crystal  symmetry  case  theory  remark  result  measured
NbV3Re4  I4/mmm  (116) surface  r²SCAN  -  surface energy σ 3.6 J m-2  -
osmium zinc aluminum germanide Os4ZnAl6Ge  P2  -  r²SCAN  -  electronic contribution to the dielectric constant from r2SCAN 19.34  -
SrMnSiO5(110) slab  P-1  -  r²SCAN  -  surface energy σ 0.7 J m-2  -
BiRhTi4Sn14O40  P-1  -  r²SCANh  -  cell volume per atom 12 Å³/atom  -
barium copper protactinium selenide BaCu3PaSe5  C2/m  (20-1) face  r²SCAN  may be polar  surface energy σ 0.4 J m-2  -
ordered Hf0.2Ti0.8N(001) slab  I4/m  slab: large  BEEF-vdW, on RPBE's structures  -  BEEF-vdW hydrogen adsorption energy E_ads -0.03 eV  -
Hf2N2S  P-3m1  -  r²SCAN+rVV10  -  crystal density 9.81 g cm⁻³; energy above the convex hull of competing phases 15 meV atom⁻¹; cohesive energy (E_coh) 7.25 eV per atom  -
As2O3  Cc  -  r²SCAN  -  formation energy -1.3 eV per atom  As2O3 (phase not stated): formation enthalpy -157 kcal/mol, or -1.362 eV/atom (298 K)
lithium iron aluminum oxide Li2FeAlO4  Pc  -  r²SCAN+U  -  tensile modulus 126 GPa  -
Li-Rh-In compound LiRh6In5  C2/m  -  GGA-PBEsol  -  shear modulus G 75 GPa; tensile modulus 194 GPa  -
silver cobalt gold oxide AgCo7Au8O16  P-3m1  -  r²SCAN+U  -  max. atomic moment 0.60 Bohr magnetons; saturation magnetization 0.00 T; absolute spin polarisation at the Fermi level 0.00 %; energy advantage of parallel spin alignment over the best alternative arrangement -68 meV per magnetic atom  -
barium titanium tantalum oxide Ba2TiTaO6  Fm-3m  neutral V_O  r²SCAN  -  M_tot(with vacancy) − M_tot(pristine) -1.2 Bohr magnetons  -
ordered Na1.5Li1.5Sb  P-4m2  -  HSE  -  calculated bandgap 1.2 eV  -
Sr4GeTe2  Pnma  no spin  r²SCAN+rVV10  -  calculated E_g (direct) 0.12 eV  -
La-Sc compound La5Sc  Cmcm  (031) face  r²SCAN  -  CH4 adsorption energy ΔE_ads in the molecular state from r2SCAN -0.11 eV  -
Cs3TaO4  Pnma  -  r²SCAN  -  formation energy -2.4 eV per atom  -
cesium nickel oxide Cs2NiO2  I4/mmm  -  r²SCAN+rVV10  -  bulk modulus 29 GPa  -
ordered Hg0.8Cd0.2S  P3m1  H_i  the study of a defect (r²SCAN+rVV10, against HSE06's band edges)  -  defect formation energy (DFE) with E_F at the center of the band gap, under defect-favoring growth conditions 0.54 eV  -
double perovskite LiBa2OsO6  -  -  r²SCAN  -  magnetic moment per atom 0.1 μB/atom  -
scandium germanide ScGe2  Cmcm  (010) face  DFT-LDA  -  surface energy σ 1.4 J m-2  -
BaSr3Te2Se2  R-3m  -  a learned potential, harmonic, on a structure that the potential relaxed and DFT didn't  -  lowest zone-center optical phonon frequency (MLIP, imaginary shown as negative) 51 cm⁻¹; highest Γ-point phonon frequency without LO-TO splitting (machine-learning potential) 157 cm⁻¹; lowest vibrational wavenumber among modes that double the unit cell (machine-learned force field, negative when imaginary) 38 cm⁻¹; frequency of the most unstable phonon mode with a machine-learned interatomic potential (negative, or 0 if all modes are stable) 0 cm⁻¹; highest phonon frequency from a machine-learned interatomic potential 185 cm⁻¹; average phonon frequency from a machine-learning interatomic potential 103 cm⁻¹  -
Cr2B  I4/mcm  -  r²SCAN  -  Wulff shape elongation 1; Wulff shape flatness 1.02; area-averaged γ of the equilibrium crystal shape (ECS) 3.70 J m-2; E_form (5 nm NP) 0.048 eV per atom; sphericity Ψ of the equilibrium particle shape 0.97  -
orthorhombic PdSe2  -  -  r²SCAN+rVV10  -  calculated bandgap 0.0 eV  band gap 0.4 eV (powder, resistivity)
NaMgAlB26C6N20  P3  -  r²SCAN  -  cell volume per atom 10 Å³/atom  -
Y3Pt4  R-3  -  MS2  -  crystal density 12.31 g cm⁻³; Fermi-level density of states 0.36 per eV per atom  -
Mg2Sc7InTiTe14Se2  R3m  -  HSE  -  calculated bandgap 0.5 eV  -
magnesium mercury telluride MgHg2Te3  Cc  Ag_i  r²SCAN+rVV10  in a cell of 12 atoms, may include the filling of a band  E_b of one added Ag atom -1.32 eV  -
lithium barium strontium antimonide Li2BaSrSb2  P-3m1  -  r²SCANh  -  calculated bandgap 1.4 eV  -
copper scandium titanium oxide CuScTiO4  C2/m  -  r²SCAN+U  -  crystal density 3.78 g cm⁻³; energy above the convex hull of competing phases 43 meV atom⁻¹  -
Rb2Ge2Se5  R3  -  r²SCAN+rVV10  -  calculated E_g (direct) 2.07 eV  -
sodium oxide Na2O2  Cmce  -  GGA-PBEsol  -  crystal density 2.51 g cm⁻³; energy above the convex hull of competing phases 10 meV atom⁻¹  Na2O2 (P-62m): density 2.55 g/cm³ (293 K)
calcium aluminum carbide CaAl2C2  P-3m1  -  HSEsol  -  formation energy -0.3 eV per atom  -